Computed values

## Gd-Pd-In compound Gd₂Pd₂In [P4/mbm, No. 127], (100) facet, thickness t = 3.8 Å
DFT-r2SCAN results
remark: doubtful
density of states N(E) averaged over approximately E_F ± 0.2 eV: 0.700 states/eV per atom

## Pd-Ni-Al compound PdNi₂Al₃ [P4/mmm, No. 123], (101) facet, thickness t = 5.5 Å
DFT-PBEsol results
electron work function: 4.43 eV

## scandium aluminum indium nitride Sc₄AlInN₆ [Cmmm, No. 65]
DFT-HSE06 results
mean nearest-neighbour (NN) distance of aluminum for a coordination number of 6: 2.184 Å

## Cs₃H₂F [I4/mmm, No. 139], (100) facet, thickness t = 8.7 Å
DFT-HSE06 results
surface formation energy: 0.20 J/m2

## Bi2CuO4 [I4/mmm], (100) surface, 3.9 Å film
DFT (LDA) results
electron work function: 5.06 eV
experimental value: Bi2CuO4 (P4/ncc): work function = 5.79 eV (film, UPS secondary-electron cutoff)

## ordered Hg₀.₂Zn₀.₈Se₀.₂Te₀.₈ [Cm, No. 8]
DFT-HSE06 results
shortest interatomic distance: 2.491 Å

## CdZnS2 [Pmc21], (110) surface, 3.4 Å film
MACE-MPA-0 (machine-learned potential) results
surface formation energy: 0.24 J/m2

## Ga2AlP3 [Cm], neutral Al interstitial, 36-atom cell
AM05 results
calculated maximum gap around the Fermi energy: 0.805 eV
calculated HOMO-LUMO energy gap ΔE_HL: 0.000 eV

## Ta-V-Cu compound Ta₃VCu₂ [Amm2, No. 38]
DFT-r2SCAN results
volume: 15.2 Å³/atom

## Sr-Pd-Al compound SrPd₂Al [P6₃/mmc, No. 194], (101̄0) facet, thickness t = 3.8 Å
DFT-r2SCAN results
mean nearest-neighbour distance: 2.623 Å
z_max − z_min of the slab's atomic positions: 3.522 Å
shortest interatomic distance: 2.561 Å

## strontium nitride hydride (Sr₂NH) [R3̄m, No. 166], (101̄0) facet, thickness t = 5.4 Å
DFT-r2SCAN results
IP: 2.21 eV

## ordered Sc₀.₅Al₀.₅N [P2/m, No. 10], neutral N vacancy defect (site 3 of 4), 32-site supercell, all Δμ = 0 relative to the elemental phases
DFT (LDA) results
remark: doubtful: it includes the strain energy of another functional's geometry
formation enthalpy: 4.28 eV

## TiMoC [R3m], (11-20) surface, 9.1 Å film
HISS results
calculated electronic band gap: 0.00 eV

## Ba-Sr-Pt compound Ba₃Sr₂Pt [Immm, No. 71]
DFT-PBEsol results
θ_D^el: 123.0 K

## Ru4FeAl5 [P4/mmm], (110) surface, 4.2 Å film
MACE-MPA-0 (machine-learned potential) results
surface formation energy: 2.08 J/m2

## Mo3S3I [R-3], neutral I vacancy, 28-atom cell, from the pure elements
DFT-PBEsol results
formation enthalpy: 3.10 eV